Calculated properties

Experimentally, unstrained GaP (F-43m) has a smallest direct gap of 2.76 eV (300 K). Calculations on 3C-gallium monophosphide ([110]–[001] shear strain: +4.5%) with PBEsol yield a computed smallest direct gap of 1.564 eV. Measurements on HfO2 (phase not stated) find a smallest direct gap of 5.9 eV. Calculations on HfO2 (P42/nmc) with PBE0@PBE yield a computed smallest direct gap of 7.333 eV. Calculations on Lu1 Rb1 Se1 Te1 (Pmm2) with HSE06@PBE yield a computed smallest direct gap of 2.355 eV. Experiment gives ZnTe (F-43m) a band gap of 2.26 eV. With r2SCANh, we obtain for zinc telluride (ZnTe) (F-43m) a computed smallest direct gap of 2.498 eV. With PBE0@PBE, we obtain for lead zirconium tin selenide (Pb2ZrSnSe6) (Cm) ([100]–[010] shear strain: +1.5%) a computed smallest direct gap of 2.271 eV. With HSE06@PBE, we obtain for C6 Si5 Sn1 (Cm) ((001)-plane biaxial strain: +2.4%, cell clamped out of plane) a computed smallest direct gap of 2.107 eV. When unstrained In2S3 (β, tetragonal, spinel type, I41/amd) is measured, the smallest direct gap is 2.03 eV. Calculations on gamma-diindium trisulfide (P-3m1) ((0001) plane strained biaxially by -1%) with GW (G0W0 from LDA) yield a computed smallest direct gap of 1.813 eV. When CdCr2S4 (normal cubic spinel, Fd-3m) is measured, the ordered moment is 3 μB (single crystal, for Cr, 2 K, SQUID magnetometry). With HSE06, we obtain for spinel cadmium thiochromite (Fd-3m) (spins antiparallel between neighbouring (001) planes) a computed smallest direct gap of 2.681 eV and a largest spin moment on one atom of 2.823 μB. Calculations on zinc silver chloride (ZnAg6Cl8) (Fm-3m) with GFN1-xTB (tight binding) yield a computed smallest direct gap of 2.064 eV. With r2SCAN+rVV10, we obtain for tin molybdenum sulfide (SnMoS4) (P-6m2) a computed smallest direct gap of 1.211 eV. Calculations on cubic PbTiO3 (Pm-3m) (started as Pm-3m) with GW (G0W0 from PBE) yield a computed smallest direct gap of 2.842 eV. Calculations on CsNaCl2 (R-3m) with RPBE yield a computed smallest direct gap of 4.689 eV.